Simulation summary

When Bi at the P position (Bi_P) in Ca5SbP2 in Fmmm, #69 (1 in 8) is calculated with r2SCAN+SOC, the density of states N(E) averaged over approximately EF ± 0.4 eV is 0.277 states/eV per atom.

When D1a MoNi4 is calculated with DFT (PBEsol), the mean atomic volume is 11.2 Å3/atom. In the lab, it shows a volume of 11.66 Å³/atom (diffraction).

When a neutral S vacancy (next to 2 Sn and 1 Ti) in TiSn3S8 in R-3m (24-atom cell, from the pure elements) is calculated with DFT (PBEsol), the formation energy is 1.11 eV.

When the (110) face of BaIn3Bi2 in C2/m, #12 (10.6 Å film) is calculated with r2SCAN+SOC, the density of states N(E) averaged over approximately EF ± 0.2 eV is 0.434 states/eV per atom.

We ran optB88-vdW on N at the O position (N_O) in rutile-type RuO2 (12.5% N) and found that its density of states N(E) averaged over approximately EF ± 0.4 eV is 0.703 states/eV per atom.

When Cl at the F position (Cl_F) (5-fold site) in K2ZrF6 in C2/c, #15 (1 in 24) is calculated with hybrid DFT (HSE06), the unit cell dimension a is 6.677 Å, the lattice parameter b is 11.74 Å, the lattice constant c is 7.052 Å, the ⟨dNN⟩ at the dopant site is 2.602 Å and the relative variation of the volume per atom is 3.754 %.

We ran hybrid DFT (HSE06) on Ir2P3N in P2_1, #4 and found that its mean atomic volume is 13.6 Å3/atom.

When CaMgLa4S6 in P2/m, #10 is calculated with DFT (r2SCAN), the E_form is -2.26 eV/atom.

When the (110) face of SrCd2 in Imma, #74 (6.4 Å film) is calculated with MACE-MPA-0 (machine-learned potential), the γ_surf is 0.60 J/m^2.

When the (10-10) face of Mg3Rh2NiIn3 in P-62m, #189 (13.1 Å film) is calculated with GAM (remark: doubtful), the density of states N(E) averaged over approximately EF ± 0.2 eV is 0.506 states/eV per atom.

When Hf6IrSb2 in P31m, #157 is calculated with DFT (PBEsol), the density of states N(E) averaged over approximately EF ± 0.4 eV is 0.625 states/eV per atom.

We ran DFT-LDA on the (10-10) face of Cd6S2Se3Te in P31m, #157 (6.4 Å film) and found that its valence band maximum below the vacuum level is 6.01 eV.

We ran DFT (PBEsol) on the (11-20) surface of MnHgSe2 in R-3m (5.0 Å film) and found that its γ_surf is 0.54 J/m^2.

We ran DFT (r2SCAN) on a potassium dopant on a rubidium site (10-fold site) in monoclinic Rb$_{3}$As$_{2}$ in #15 (1 in 18) and found that its density of states N(E) averaged over approximately EF ± 0.4 eV is 0.845 states/eV per atom.

We ran DFT (PBEsol) on Zn at the Ga position (Zn_Ga) in Mg4Au3Ga in P4/mmm, #123 (1 in 4) (remark: doubtful) and found that its density of states N(E) averaged over approximately EF ± 0.4 eV is 0.263 states/eV per atom.

We ran r2SCAN+rVV10 on FeCoPt3Ni4 in Cm and found that its calculated electronic band gap is 0.00 eV.